DFT-r2SCAN gives the osmium aluminum oxide OsAlO4 [#14] a volume of 9.9 Å³/atom.

PET-MAD-S 1.6 (machine-learned potential) predicts that Hg6STe5 [#156] has a volume of 34.0 Å³/atom.

DFT-PBEsol predicts that InLa4SbSe2 [#10] has a volume of 30.5 Å³/atom.

DFT (LDA) gives S2Sc2Se [#166] a volume of 21.0 Å³/atom.

DFT-r2SCAN predicts that Cd2Sn2SiO8 [C2/m] (at 5 GPa) has a volume of 12.3 Å³/atom.

DFT-r2SCAN predicts that Co4PSi3Y2 [#99] has a volume of 14.3 Å³/atom.

DFT-r2SCAN gives intermetallic Ir2NiCuAl6 [#38] (at 2.5 GPa) a volume of 13.3 Å³/atom.

HSE06+D3(BJ) predicts that C7H13Cl2N [#19] (at 2 GPa) has a volume of 8.2 Å³/atom. Experiment gives C7H13Cl2N (P212121) at ambient pressure a volume of 9.96 Å³/atom (293 K, diffraction).

DFT-r2SCAN gives LuAuSnS3 [Cmcm] a volume of 23.6 Å³/atom.

DFT-PBEsol predicts that cubic BaFeO3 [#221] (+2.4% uniaxial strain along [001]) has a volume of 12.0 Å³/atom. In experiments on unstrained BaFeO3 (R3m), the volume is 13.08 Å³/atom (293 K, diffraction).

DFT-HSE06 predicts that CdO3Si [#148] has a volume of 10.4 Å³/atom. In experiments on CdO3Si (P21/c), the volume is 12.62 Å³/atom (293 K, diffraction).

DFT-PBEsol gives AsSSc [#129] a volume of 17.6 Å³/atom.

optB88-vdW gives the copper fluoride CuF2 [#64] (remark: not the ground state; doubtful) a volume of 11.8 Å³/atom. When CuF2 (P21/c) is measured, the volume is 11.57 Å³/atom (diffraction).

DFT-HSE06 predicts that the strontium copper oxide SrCu2O2 [#141] (+2.25% uniaxial strain along [110]) has a volume of 15.0 Å³/atom.

rVV10 gives C12H6N2O2S [#14] (at 4 GPa) a volume of 9.2 Å³/atom. In the lab, C12H6N2O2S (P21/c) at ambient pressure shows a volume of 10.99 Å³/atom (120 K, diffraction).

r2SCAN+D3(BJ) gives C6Cl8O4 [#2] (at 3 GPa) a volume of 15.7 Å³/atom.

DFT-HSE06 gives the magnesium vanadium oxide MgV5O12 [#5] (+1% uniaxial strain along [100]) a volume of 13.6 Å³/atom.

DFT-r2SCAN gives L12 FePd3 [Pm-3m] a volume of 14.4 Å³/atom.

MACE-MPA-0 (machine-learned potential) predicts that RhAgP2O8 [C2/m] has a volume of 13.0 Å³/atom.

DFT-PBEsol predicts that intermetallic SrPtCd6 [#123] has a volume of 24.1 Å³/atom.

SevenNet-l3i5 (machine-learned potential) gives the strontium lead telluride Sr4PbTe5 [#139] a volume of 37.7 Å³/atom.

SevenNet-l3i5+D3(BJ) (machine-learned potential) gives Cl6Li2Te [#162] (+1.5% uniaxial strain along [1-100]) a volume of 23.5 Å³/atom.

DFT-PBEsol gives Ge2Ni4Si2Ti3 [#71] (+1% biaxial strain in the (001) plane) a volume of 13.3 Å³/atom.

SevenNet-l3i5 (machine-learned potential) gives intermetallic Ir3CuAl4 [#123] (remark: doubtful: it relaxed to a cell whose proportions differ from the given one's by over 8%) a volume of 13.7 Å³/atom.

PET-MAD-S 1.6 (machine-learned potential) predicts that In3GaAs4 [Amm2] has a volume of 28.4 Å³/atom.

DFT-r2SCAN gives S6SeSn7 [#148] (+0.75% biaxial strain in the (11-20) plane) a volume of 25.1 Å³/atom.

DFT-PBEsol gives Ge2N2O [#36] (-0.75% uniaxial strain along [100]) a volume of 13.9 Å³/atom. In experiments on unstrained Ge2N2O (Cmc21), the volume is 13.68 Å³/atom (diffraction).

DFT (LDA) gives Se [#67] a volume of 26.5 Å³/atom. Experimentally, Se (P21/c) has a volume of 30.28 Å³/atom (diffraction).

DFT-PBEsol predicts that stannite Cu2SiTe4Zn [#121] (+0.8% biaxial strain in the (001) plane) has a volume of 26.1 Å³/atom.

DFT-PBEsol gives intermetallic Ti3MoRu3Co [#99] a volume of 13.9 Å³/atom.

PET-MAD-S 1.6 (machine-learned potential) gives the silver tin telluride Ag2SnTe3 [#36] a volume of 33.7 Å³/atom.

HISS predicts that the vanadium germanide VGe2 [#139] has a volume of 14.0 Å³/atom.